First-principles data

LDA predicts that MgCd2Zn2O5 (C2221) (remark: doubtful: it includes the strain energy of another functional's geometry) has an energy relative to the I-4m2 order of -3.009 meV/atom.
HLE17 gives ordered NaSbTe0.5Se1.5 (#1) an electron effective mass of 0.40 electron masses.
PBEsol+SOC gives CoPt3 (#221) ((110) biaxial strain, ε∥ = +2%, ε⊥ = 0) a magnetic moment of 0.70 μB per atom. Experiment gives unstrained Co0.25Pt0.75 (Pm-3m) a saturation moment per atom of 0.7 μB.
PBEsol predicts that alpha-Ga4GeO8 (+1.5% [010] uniaxial strain) has an energy relative to the unstrained cell of 2.021 meV/atom and a uniaxial stress, positive in tension of 4.083 GPa.
PET-OMat-S (machine-learned potential) gives TaV5O12 (C2/m) a shear modulus (Hill average) of 107.8 GPa, a Young's modulus (Hill average) of 278.7 GPa, a Poisson's ratio (Hill average) of 0.292, a longitudinal speed of sound in a polycrystal of 8.218 km/s, a transverse speed of sound in a polycrystal of 4.452 km/s and an elastic Debye temperature of 672.5 K.
r2SCAN predicts that CsBe4As3 (#123) (-1.5% [001] uniaxial strain) has a volume of 18.7 Å³ per atom.
HSE06 gives Zn2CdSe3 (#36) a theoretical band gap of 2.04 eV.
PBEsol gives Tl2PbMo2O8 (R-3m) (remark: doubtful) an electron effective mass of 1.80 electron masses.
MACE-MPA-0 (machine-learned potential) predicts that La4InGaN2 (P-6m2) has a volume of 24.6 Å³ per atom.
AM05 predicts that Ca4H6BrCl (#12) (-1.5% [010] uniaxial strain) has a theoretical smallest direct gap of 1.768 eV.
r2SCAN gives In5Ga2PSb6 (#160) (biaxially strained by -1% in the (0001) plane) a theoretical band gap of 0.00 eV.
HSE06 gives NiAs-type PtSn ([11-20], [1-100] shear strain component = +1.2%) a density of states within about 0.2 eV of the Fermi level of 0.294 states/eV per atom and a mean Fermi velocity of 12.40 10⁵ m/s.
r²SCAN+D3(BJ) gives S (#136) (P = 4 GPa) a lattice constant a of 5.187 Å, a lattice constant c of 2.951 Å, a density of 2.682 g/cm³, a mean distance to the nearest neighbour of 1.874 Å and a mean distance from the S site to its first shell of neighbours of 1.874 Å. In experiments on S (S8 molecular solid, Fddd) at ambient pressure, the density is 2.07 g/cm³ (298 K).
PET-MAD-S 1.6 (machine-learned potential) predicts that HfTi4N5 (I4/mmm) (+1.5% uniaxial strain along [110]) has a volume of 10.2 Å³ per atom.
SevenNet-l3i5 (machine-learned potential) predicts that Ni2CoCuIn2 (#156) (biaxially strained by -3% in the (0001) plane) has an energy relative to the unstrained cell of 20.49 meV/atom and a mean in-plane stress, positive in tension of -7.832 GPa.
vdW-DF3-opt2 gives ScPtAlGe (#63) a density of states within about 0.2 eV of the Fermi level of 0.354 states/eV per atom.
r2SCAN gives Ag3P11 (#8) (P = 4.5 GPa) an electron effective mass of 0.47 electron masses.
r2SCAN gives RuCo2NiAl2 (#156) a lattice constant a of 4.061 Å, a lattice constant c of 4.977 Å, a density of 7.745 g/cm³, a mean distance to the nearest neighbour of 2.451 Å, a shortest distance from Al to its first shell of neighbours of 2.472 Å and a longest distance from Al to its first shell of neighbours of 2.845 Å.
PBEsol gives Li2CN2 (#139) a lattice constant a of 3.661 Å, a lattice constant c of 8.696 Å, a density of 1.536 g/cm³ and a mean distance to the nearest neighbour of 1.564 Å. Experimentally, it has a = 3.687, c = 8.668 Å (diffraction) and a density of 1.51 g/cm³ (tetragonal).
HSE06 predicts that Sc4ZrHg (#123) has a lowest optical phonon at the zone centre (negative if imaginary) of 61.61 cm⁻¹.
HSE06@PBE gives a sheet of Sn3S4Se2 a theoretical band gap of 1.72 eV.
BEEF-vdW gives CuAlOTe (#129) a volume of 16.2 Å³ per atom.
BEEF-vdW gives ordered AlAs0.5Sb0.5 (#39) a theoretical smallest direct gap of 1.223 eV.
r2SCAN predicts that MnPt2Al (#65) ((010) biaxial strain, ε∥ = +3%, ε⊥ = 0) (remark: not the ground state) has a density of states within about 0.2 eV of the Fermi level of 0.341 states/eV per atom, a mean Fermi velocity of 6.434 10⁵ m/s, a spin polarisation near the Fermi level of 18.44 %, a largest spin moment on one atom of 4.222 μB, an orbital moment of the most magnetic element of 0.024 μB and an energy relative to the unstrained cell of 31.04 meV/atom.
rigid-ion Morse (force field) predicts that Sr2MnO3 (C2/c) (remark: not the ground state) has a lowest optical phonon at the zone centre (negative if imaginary) of 36.36 cm⁻¹.
PET-OMat-S (machine-learned potential) gives La8P3NS3 (R-3m) a bulk modulus of 69 GPa.
SevenNet-l3i5 (machine-learned potential) gives KLaRu2O6 (P4/mmm) a formation energy of -1.68 eV per atom.
SCAN gives PdPtSi (#129) a theoretical band gap of 0.00 eV.
MACE-MPA-0 (machine-learned potential) gives Sc2GeS (#156) an elastic constant C44 of 67.38 GPa, a Poisson's ratio (Hill average) of 0.302, a longitudinal speed of sound in a polycrystal of 5.513 km/s, a transverse speed of sound in a polycrystal of 2.935 km/s and an elastic Debye temperature of 363.7 K.
DD-RSH-CAM gives BSeS (P-1) a theoretical band gap of 3.39 eV.
HSE06 gives ordered Mg0.5Hg0.25Zn0.25Se (#160) a theoretical smallest direct gap of 1.536 eV.
G0W0+BSE gives PF3 (#40) (P = 8 GPa) a binding energy of the lowest direct exciton of 1.919 eV, an energy of the lowest bright exciton of 7.803 eV and a refractive index at 589 nm with excitons of 1.555.